Computed values

| crystal | symmetry | lab value | functional | remark | low-frequency dielectric constant |
|---|---|---|---|---|---|
| wurtzite zinc sulphide | - | ZnS (F-43m): static permittivity 8.9 (300 K, oscillator fit to infrared reflectivity) | PBE | - | 9.2 |
| potassium aluminum tetrafluoride | P4/mbm | - | PBEsol | - | 8.8 |
| AlBN2 | P-4m2 | - | PBEsol | - | 10.3 |
| TaScSrBaO6 | F-43m | - | PBEsol | - | 81.6 |
| BTaO4 | I41/amd | - | PBE | - | 15.2 |
| 3R-MoS2 | R3m | MoS2 (2H, P63/mmc): static permittivity 6.28 (single crystal, along c, 298 K, derived from single-oscillator fit, infrared reflectance) | PBE+D3(BJ) | doubtful | 13.2 |
| AlInMgO4 | R3m | - | PBEsol | - | 8.9 |
| GaAlInScN4 | Pm | - | PBE | - | 12.1 |